1. NiSn₃P₄ in I4̄2m, No. 121: MACE-MPA-0 (machine-learned potential) elastic constant C44 19.06 GPa
2. FeCoNi in Pmm2, No. 25: PBEsol energy of formation -0.03 eV per atom
3. VNb₃N₄ in R3̄m, No. 166: PBEsol volume 10.0 Å³ per atom
4. tetragonal perovskite BaTiO₃, biaxially strained by -1% in the (001) plane: rigid-ion Morse (force field) (remark: doubtful) energy relative to the unstrained cell 1.741 meV/atom, mean in-plane stress, positive in tension -2.186 GPa
5. Pb₃Hf₂SnO₉ in P4mm, No. 99: PBE hole mass (harmonic mean over directions) 0.708 m_e
6. ordered Cd₀.₅Zn₀.₅S in P4̄m2, No. 115, P4̄m2 site ordering: PBE volume 23.0 Å³ per atom
7. cubic fluorite SnO₂: AM05 (remark: doubtful) density of states within about 0.2 eV of the Fermi level 0.015 states/eV per atom
8. crednerite (CuMnO₂): PBEsol volume 11.3 Å³ per atom [lab value: volume = 11.38 Å³/atom (diffraction)]
9. HfZr2Nb2N5 in R3m, +1.6% biaxial strain in the (0001) plane: MACE-MPA-0 (machine-learned potential) volume 11.8 Å³ per atom
10. B₂NP in Cm, No. 8, -1.2% uniaxial deformation along [001]: PBE+D3(BJ) energy relative to the unstrained cell 1.755 meV/atom, uniaxial stress, positive in tension -4.721 GPa
11. YTi₂S₄I in P4/mmm, No. 123: PBE energy of formation -1.36 eV per atom
12. MnFeAl₂ in P4/mmm, No. 123: PBEsol density of states within about 0.2 eV of the Fermi level 0.797 states/eV per atom, mean Fermi velocity 2.659 10⁵ m/s, spin polarisation near the Fermi level -61.21 %, largest spin moment on one atom 2.115 μB